In₄Sb₃As (P4̄3m, #215) / PBE / volume 34.4 Å³/atom
periclase (magnesium monoxide), neutral missing Mg atom, 32-atom cell, Mg-rich / MACE-MPA-0 (machine-learned potential) / defect formation energy 6.85 eV
Hg₂AsI (R3m, #160) / PBEsol / energy of formation -0.13 eV/atom
Sn₃Cu₂Ag₂Ni₈Sb (I4/mmm, #139) / LDA / energy of formation -0.06 eV/atom
AlGaIn₂Sb₄ (010) surface (Cm, #8), 11.4 Å film / PBE / ionization energy 4.61 eV
SnHfO₄ (010) surface (P2₁/m, #11), 7.0 Å film / PBE / surface energy 0.95 J/m2
Zn₈S₅Se₃ (P3m1, #156), P atom occupying a S lattice site (site 1 of 5), 20% P / LDA / computed widest gap near the Fermi level 0.403 eV / computed gap between filled and empty levels 0.000 eV
Cu₂Mg Laves phase / LDA / energy of formation -0.15 eV/atom; vs measured: formation enthalpy -35 kJ/mol, or -0.12 eV per atom (by solution calorimetry in liquid aluminium)
Ga₆N₃P₂As (P1, #1), neutral missing Ga atom (site 1 of 6), 24-atom cell / PBEsol / mean outward shift of the defect site's first shell of neighbours -0.376 Å / largest shift of a host atom 0.486 Å
RuSeTe (Pmn2₁, #31), neutral Ru-on-Se antisite defect, 24-atom cell / PBEsol / net spin moment of the cell 1.999 μB / largest spin moment on one atom 1.111 μB
Pb₄TeS₃ (Pm3̄m, #221) / LDA (remark: doubtful: the cell and its end members may not have kept one structure) / energy of mixing from PbS and PbTe in the Fm-3m structure 76.58 meV/atom
LiOH (P4/nmm), Pd substituting for Li, under -1% of biaxial strain in the (001) plane, 1 in 8 / PBE / net spin moment of the cell 1 μB / largest spin moment on one atom 0.691 μB